{"formula": "Sr2IrGaO6", "sg": "C2/m", "xc": "GGA-PBEsol", "formation enthalpy [eV/atom]": -2.01}
{"formula": "magnesium heptaboride (MgB7)", "sg": "C2/m", "case": "P-on-B substitution (P_B) (site 1 of 5), 1 out of 56", "xc": "RS-DDH", "calculated maximum bandgap in the neighbourhood of the Fermi energy [eV]": 0.879, "calculated energy gap between occupied and unoccupied states [eV]": 0.585, "measured": "undoped MgB7 (Imma): band gap 1.9 eV (single crystal, UV-vis spectroscopy)"}
{"formula": "A15 V3Ge", "case": "Mn-on-vanadium substitution (Mn_V), 1 out of 24", "xc": "r²SCAN", "cell length a [Å]": 4.722, "average of the 14 shortest interatomic distances from the doping site [Å]": 2.728, "ΔV/V (per-atom volumes) [%]": -0.892}
{"formula": "KLi2Sb", "sg": "Pmmn", "xc": "GGA-PBEsol", "remark": "without LO-TO splitting", "top zone-centre optical mode [cm⁻¹]": 397}
{"formula": "La6Hf2Sc", "sg": "Immm", "xc": "MS0", "electronic density of states near the Fermi level (within about 0.4 eV) [states/eV per atom]": 1.381, "ΔH_mix relative to La2Sc (Immm) and La2Hf (Immm) [meV per atom]": -0.283}
{"formula": "La4Zn2O", "sg": "I4/mmm", "xc": "MACE-MPA-0 (machine-learned potential)", "lowest optical-branch frequency at the BZ center (negative for an imaginary mode) [cm⁻¹]": 55.87}
{"formula": "K4PbF6", "sg": "R-3c", "case": "neutral K vacancy (V_K) (8-fold site), cell size N_atoms = 44", "xc": "CAM-B3LYP", "remark": "doubtful: the cell's symmetry or starting geometry may have kept it from a lower structure", "calculated energy gap between occupied and unoccupied states [eV]": 0.889, "maximum local spin moment [μB]": 0.120}
{"formula": "AgZn2InS4", "sg": "I-42m", "case": "Sb-on-Zn substitution (Sb_Zn), 1 out of 10", "xc": "DD-r2SCANH", "calculated energy gap between occupied and unoccupied states [eV]": 1.288, "total magnetization of the cell [μB]": 1, "maximum local spin moment [μB]": 0.333}
{"formula": "ZrTa8Nb2", "case": "(001) slab, ~7 Å thick, indexed on the ordered crystal's axes", "xc": "GGA-PBEsol", "cell length a [Å]": 3.286, "length of lattice vector b [Å]": 16.88, "⟨dNN⟩ [Å]": 2.739, "thickness between the outermost atoms [Å]": 6.073}
{"formula": "BaMg2Zn2Ge2", "sg": "R-3m", "xc": "r²SCAN", "cell length a [Å]": 4.482, "unit-cell parameter c [Å]": 26.31}
{"formula": "Rb5AuO2Te", "sg": "P4/mmm", "xc": "r²SCAN", "remark": "doubtful", "hole effective mass (harmonic mean over directions) [m_e]": 2.216}
{"formula": "Cu8Li3Zn3", "sg": "C2/m", "xc": "r²SCAN", "electronic density of states near the Fermi level (within about 0.4 eV) [states/eV per atom]": 0.270, "ΔH_mix relative to Cu4Zn3 (Immm) and Cu4Li3 (Immm) [meV per atom]": -44.12}
{"formula": "SrAuAg2(11-20) surface", "sg": "R3m", "case": "9.3 Å thick layer", "xc": "r²SCAN", "⟨dNN⟩ [Å]": 2.868, "extent of the slab's atomic coordinates along the surface normal [Å]": 7.045, "min. internuclear distance [Å]": 2.743}
{"formula": "IrCo3Ni(11-20) surface", "sg": "R3m", "case": "6.4 Å thick layer", "xc": "BEEF-vdW", "remark": "doubtful: it includes the strain energy of another functional's geometry", "specific surface energy [J/m^2]": 2.34}
{"formula": "Mn5Fe2Ni3(110) surface", "sg": "P4/mmm", "case": "8.1 Å thick layer", "xc": "r²SCAN", "electronic density of states near the Fermi level (within about 0.2 eV) [states/eV per atom]": 0.388, "spin polarisation near the Fermi level [%]": -18.63, "maximum local spin moment [μB]": 3.889}
{"formula": "NbPtSi", "sg": "Pnma", "xc": "TASK", "electronic density of states near the Fermi level (within about 0.4 eV) [states/eV per atom]": 0.491}
{"formula": "MgLa2MnO6", "sg": "R-3", "case": "Cu-on-Mg substitution (Cu_Mg), 1 out of 4", "xc": "HSE", "calculated energy gap between occupied and unoccupied states [eV]": 2.243, "total magnetization of the cell [μB]": 13, "maximum local spin moment [μB]": 2.926}
{"formula": "discandium carbide (Sc2C)", "sg": "P-3m1", "case": "Lu-on-Sc substitution (Lu_Sc), 1 out of 18", "xc": "SG4", "electronic density of states near the Fermi level (within about 0.4 eV) [states/eV per atom]": 0.811}
{"formula": "HfZrSSe3", "sg": "P3m1", "case": "neutral interstitial O atom (O_i), 48-atom supercell, referenced to the pure elements", "xc": "r2SCAN+rVV10", "remark": "doubtful: it includes the strain energy of another functional's geometry", "E_form [eV]": -1.63}
{"formula": "Mg4Ag5Zn(110) surface", "sg": "P4/mmm", "case": "4.6 Å thick layer", "xc": "r²SCAN", "specific surface energy [J/m^2]": 0.89}
{"formula": "2H-TaSe2", "sg": "P63/mmc", "case": "Ge substituting for Ta, 1 in 8", "xc": "rVV10", "electronic density of states near the Fermi level (within about 0.4 eV) [states/eV per atom]": 0.666}
{"formula": "YSc2AlN4", "sg": "R-3m", "case": "neutral Al vacancy (V_Al), cell size N_atoms = 32", "xc": "PBEsol+SOC", "remark": "doubtful: the moment doesn't fit the electron count, so bands are partly filled on this k-mesh", "total magnetization of the cell [μB]": 1.623, "maximum local spin moment [μB]": 0.173, "maximum on-site orbital magnetic moment (absolute value) [μB]": 0.001}
{"formula": "PrAl2Si2", "sg": "P-3m1", "xc": "BEEF-vdW", "total magnetic moment per atom [μB per atom]": 0.50}
{"formula": "AgTl2CrCl6", "sg": "C2/m", "case": "neutral Cl interstitial (Cl_i), cell size N_atoms = 30", "xc": "GGA-PBEsol", "total magnetization of the cell [μB]": 8, "maximum local spin moment [μB]": 2.543}
{"formula": "ZrInAl2", "sg": "I-4m2", "xc": "GGA-PBEsol", "electronic density of states near the Fermi level (within about 0.2 eV) [states/eV per atom]": 0.328, "average Fermi velocity [10⁵ m/s]": 6.293}
{"formula": "NbAuAl(11-20) surface", "sg": "P-6m2", "case": "10.9 Å thick layer", "xc": "SevenNet-l3i5 (machine-learned potential)", "specific surface energy [J/m^2]": 1.25}
{"formula": "Ti2MnIn", "sg": "P4/mmm", "xc": "v2-sregTM", "electronic density of states near the Fermi level (within about 0.4 eV) [states/eV per atom]": 0.564}
{"formula": "TaMoO4", "sg": "I41md", "case": "(100) surface, 10.3 Å film", "xc": "r²SCAN", "WF [eV]": 4.22}
{"formula": "SrZrTeO6", "sg": "P312", "case": "Ti-on-Zr substitution (Ti_Zr), 1 out of 6", "xc": "HSE", "calculated maximum bandgap in the neighbourhood of the Fermi energy [eV]": 4.416, "calculated energy gap between occupied and unoccupied states [eV]": 4.416}
{"formula": "PdCoIn4", "sg": "P4/mmm", "xc": "r2SCAN+rVV10", "cell volume per atom [Å³/atom]": 20.3}
{"formula": "Ca2Pt3ZnSi4", "sg": "P-4m2", "case": "neutral Zn-on-Si antisite (Zn_Si) (site 3 of 3), cell size N_atoms = 40", "xc": "r²SCAN", "avg. 1NN radial relaxation around the defect (+ outward, − inward) [Å]": 0.126, "largest displacement of a host atom [Å]": 0.188}
{"formula": "Hf3S2Se2Te2", "sg": "C2", "case": "two-dimensional crystal, 1 monolayer", "xc": "vdW-DF", "CBM depth below vacuum [eV]": 4.85}